DFT results

spinel zinc thiochromite
functional: PBE+U
formation energy: -0.82 eV per atom

Na3Sn2ClF6 (space group R-3c)
functional: RPBE
formation energy: -2.32 eV per atom

D0a NbNi₃
functional: r²SCAN+D4
formation energy: -0.28 eV per atom
experiment: formation enthalpy = -130 kJ/mol (give or take 0.049, by calorimetry)

cotunnite-type lead(II) bromide (space group Pnma)
functional: PBEsol
formation energy: -0.88 eV per atom
experiment: formation enthalpy = -66.6 kcal/mol (298 K)

MnIrSn (space group F-43m)
functional: PBE+D3
formation energy: -0.06 eV per atom

antifluorite Na2S (space group Fm-3m)
functional: PET-OMat (a learned potential that was trained on PBE), at its own relaxed structure and not DFT's
formation energy: -1.07 eV per atom
experiment: formation enthalpy = -364.8 kJ/mol, or -1.26 eV/atom (298 K)

BaTm₂ZnO₅ (barium thulium zinc oxide) (space group Pnma)
functional: r²SCAN+D4
formation energy: -3.29 eV per atom

T′-neodymium cuprate
functional: vdW-DF-cx
formation energy: -2.70 eV per atom

ScAg₂ intermetallic (space group I4/mmm)
functional: AM05
formation energy: -0.33 eV per atom

LiZnP (space group F-43m)
functional: rev-vdW-DF2
formation energy: -0.58 eV per atom

NASICON-type RbTi₂(PO₄)₃
functional: PBEsol
formation energy: -2.64 eV per atom

MgAgAs-type hafnium nickel tin
functional: AM05
formation energy: -0.67 eV per atom

spinel zinc gallate
functional: r²SCAN
formation energy: -1.99 eV per atom

spherocobaltite (cobalt(II) carbonate)
functional: BLYP
formation energy: -1.13 eV per atom
experiment: formation enthalpy = -713 kJ/mol (298 K)

zinc-blende aluminium phosphide (space group F4̄3m)
functional: r²SCAN+rVV10
formation energy: -0.73 eV per atom
experiment: formation enthalpy = -166.5 kJ/mol (single crystal, 298 K)

Ba₃Tb₂P₄S₁₆ (space group Pbcn)
functional: HSEsol
formation energy: -1.36 eV per atom

GdScS₃ (gadolinium scandium sulfide) (space group Pnma)
functional: r²SCAN+D4
formation energy: -2.32 eV per atom

chalcopyrite AgFeSe₂
functional: AM05
formation energy: -0.09 eV per atom

corundum-type Mg₄Ta₂O₉
functional: PBE
formation energy: -2.82 eV per atom

Hg₃AsS₄Br (space group P6₃mc)
functional: vdW-DF-cx
formation energy: -0.22 eV per atom

marcasite-type ruthenium diantimonide
functional: PBE+D3
formation energy: -0.27 eV per atom
experiment: formation enthalpy = -0.174 eV per atom (give or take 0.016, by direct synthesis calorimetry)

beta-Bi₂Mo₂O₉
functional: PBEsol
formation energy: -1.77 eV per atom

spinel ZnCr₂Se₄
functional: vdW-DF3-opt2
formation energy: -0.56 eV per atom

K₄Nb₂S₁₁ (potassium niobium sulfide) (space group Pca2₁)
functional: r²SCAN
formation energy: -1.08 eV per atom